compound, symmetry, system, measured, method, remark, result
tetragonal Rh4VNb3, No. 139, -, -, PBEsol+DMFT, -, highest long-lived on-site d-electron moment in the paramagnetic (PM) phase 0.586 μ_B; largest instantaneous d-shell magnetic moment 1.990 μ_B; quasiparticle mass renormalization 1.252
monoclinic PdCo3Se4S4, No. 12, -, -, r²SCAN+rVV10, -, volume per atom 16.9 Å³/atom
tetragonal Ga3NbMn4, No. 139, -, -, SCAN, doubtful: it includes the strain energy of another functional's geometry, heat of formation -0.21 eV per atom
trigonal CoSb2O6, No. 162, -, "CoSb2O6 (P42/mnm): ordered moment = 3.3 μB (powder, for Co, neutron diffraction)", HSE, -, maximum local spin moment 2.762 μ_B
Sb5BP6, C2/m, -, -, AM05, -, heat of formation 0.26 eV per atom
CrFe5Pd2, I4/mmm, -, -, rVV10, doubtful, heat of formation 0.08 eV per atom
orthorhombic NiCo4, No. 71, +0.8% biaxial strain in the (100) plane, -, EAM (force field), -, E_strain 1.695 meV per atom; mean in-plane stress σ∥ (positive = tensile) 2.951 GPa
tetragonal Ag2Sc3, No. 139, -, -, GGA-PBEsol, -, elastic stiffness coefficient c33 88.56 GPa; elastic stiffness coefficient c44 54.35 GPa; isotropic Poisson ratio (VRH) 0.304; longitudinal wave speed cL in a polycrystal 4.586 km/s; polycrystalline transverse sound velocity 2.432 km/s; Debye temperature from elastic constants 296.3 K
orthorhombic Pb4SSeTe2, No. 74, -, -, GGA-PBEsol, -, me* 0.12 mₑ
cubic BaRbP, No. 216, -, -, BLYP, -, calculated minimum vertical band gap 1.735 eV
orthorhombic Ir7Nb5, No. 25, +1.2% biaxial strain in the (001) plane, -, PET-OMat-S (machine-learned potential), -, E_strain 6.199 meV per atom; mean in-plane stress σ∥ (positive = tensile) 5.046 GPa
rhombohedral ULi6O6, No. 166, +3% uniaxial strain along [1-100], -, HSE, -, calculated minimum vertical band gap 4.021 eV
rhombohedral B3N2As, No. 155, "-2.25% biaxial strain in the (0001) plane, other dimensions held", -, HSE, -, calculated minimum vertical band gap 2.384 eV
Sn4TeS7, R3m, -, -, r²SCAN+rVV10, -, ρ 4.824 g/cm^3; mean nearest-neighbour distance 2.633 Å; a 7.287 Å; c-axis lattice parameter 18.57 Å; Sn-site bond length averaged over the 6 nearest neighbours 2.668 Å
rhombohedral IrY3O, No. 167, -, -, OFR2, -, DOS within ~0.2 eV of EF 0.848 states/eV per atom
monoclinic BiSnTe3, No. 11, -, -, PET-MAD-S 1.6 (machine-learned potential), -, GH 11.18 GPa; Hill Young's modulus EH 29.30 GPa; isotropic Poisson ratio (VRH) 0.310; longitudinal wave speed cL in a polycrystal 2.468 km/s; polycrystalline transverse sound velocity 1.294 km/s; Debye temperature from elastic constants 131.3 K
Sc2Hf5ZrN8, I4/mmm, -, -, r²SCAN, -, a 6.387 Å; c-axis lattice parameter 9.032 Å; ρ 10.69 g/cm^3; mean nearest-neighbour distance 2.244 Å; minimum first-shell distance around Sc 2.258 Å; longest Sc bond length in the first coordination shell 2.258 Å
orthorhombic AlCo5IrMo, No. 38, -, -, MACE-MPA-0 (machine-learned potential), without LO-TO splitting, highest-frequency Γ mode without LO–TO splitting 319 1/cm
C12H16Cl4N2O6Pt, P-1, at 4 GPa, -, r²SCAN+D3(BJ), -, lowest optical phonon frequency at Γ (imaginary shown as negative) 57.46 1/cm
rhombohedral YbNaO2, No. 166, -, "a = 3.345, c = 16.459 Å (10 K, synchrotron powder X-ray diffraction)", HSE, -, ρ 7.236 g/cm^3; mean nearest-neighbour distance 2.296 Å; a 3.316 Å; c-axis lattice parameter 16.48 Å; Na-site bond length averaged over the 6 nearest neighbours 2.499 Å
tetragonal ZrTi2GeO8, No. 121, -, -, MACE-MPA-0 (machine-learned potential), -, heat of formation -2.85 eV per atom
tetragonal RhIrFe4Si2, No. 115, -, -, vdW-DF2, -, DOS within ~0.2 eV of EF 0.434 states/eV per atom; spin polarisation of the electronic states near the Fermi level 3.17 %; maximum local spin moment 2.746 μ_B
orthorhombic HfSi2O6, No. 21, -, -, r²SCAN, -, calculated minimum vertical band gap 5.772 eV
orthorhombic VNbTi2Si4, No. 47, -, -, vdW-DF2, -, volume per atom 15.6 Å³/atom
tetragonal NiBa3N2O, No. 123, -, -, LDA+U, -, maximum local spin moment 1.334 μ_B
orthorhombic NaAs3O4I2, No. 38, at 4 GPa, -, r²SCAN, -, volume per atom 16.5 Å³/atom
LuPd4, I4/m, -, -, PET-OMAD-S (machine-learned potential), -, volume per atom 16.2 Å³/atom
tetragonal Pt7MnSi2, No. 139, -2% uniaxial strain along [001], -, SOGGA, -, DOS within ~0.2 eV of EF 0.440 states/eV per atom; spin polarisation of the electronic states near the Fermi level 10.57 %; maximum local spin moment 3.747 μ_B
triclinic C7H6N4Se3, No. 2, -, -, GW (G0W0@PBEsol), -, calculated minimum vertical band gap 3.375 eV
NaGaSbH, P63mc, -, -, GGA-PBEsol, without LO-TO splitting, highest-frequency Γ mode without LO–TO splitting 1600 1/cm
orthorhombic AlRuMg, No. 38, -, -, GGA-PBEsol, -, calculated band gap 0.00 eV
rhombohedral InGeP, No. 160, -, -, r²SCAN, -, heat of formation 0.08 eV per atom